Calculated properties

## Ti2CSb [R-3m, rhombohedral]
r²SCAN results
mean atomic volume: 15.2 Å3/atom

## Ga2Al2AsSb3 [Cm, monoclinic]
GGA-PBEsol results
mean atomic volume: 27.3 Å3/atom

## BaSr4Nb4O15 [P3m1, trigonal]
MACE-MPA-0 (machine-learned potential) results
mean atomic volume: 14.2 Å3/atom

## Fe4Pt4Ni [I4/mmm, tetragonal]
GGA-PBEsol results
mean atomic volume: 13.1 Å3/atom

## Sr3Bi2 [P-3m1, trigonal]
HSE results
mean atomic volume: 40.8 Å3/atom

## PdAuIn2 [Fm-3m, cubic]
MACE-MPA-0 (machine-learned potential) results
mean atomic volume: 19.4 Å3/atom

## V2CoNi3 [C2, monoclinic]
MACE-MPA-0 (machine-learned potential) results
mean atomic volume: 11.5 Å3/atom

## InAgAs2 [P-1, triclinic]
PET-MAD-S 1.6 (machine-learned potential) results
remark: doubtful: it relaxed to a cell whose proportions differ from the given one's by over 8%
mean atomic volume: 23.0 Å3/atom

## La3SbO3 [C2/m, monoclinic]
GGA-PBEsol results
mean atomic volume: 21.5 Å3/atom
experimental value: volume = 22.02 Å³/atom (293 K, diffraction)

## Cd2Hg3S2Te3 [R3m, rhombohedral]
SevenNet-0 (machine-learned potential) results
mean atomic volume: 32.4 Å3/atom

## UCo [I213, cubic]
MACE-MPA-0 (machine-learned potential) results
mean atomic volume: 15.7 Å3/atom
experimental value: volume = 16.05 Å³/atom (diffraction)

## Pb3SnS2Se2 [C2/m, monoclinic]
SevenNet-0 (machine-learned potential) results
mean atomic volume: 28.0 Å3/atom

## Ta3TiSi4 [Cmc21, orthorhombic]
HSE results
mean atomic volume: 15.0 Å3/atom

## Pd3Te2 [R32]
GGA-PBEsol results
mean atomic volume: 20.8 Å3/atom

## Ce2TeSeCl2 [P4mm, tetragonal]
GGA-PBEsol results
mean atomic volume: 24.8 Å3/atom

## ZrV3Co2 [Fmm2, orthorhombic]
r²SCAN results
mean atomic volume: 13.8 Å3/atom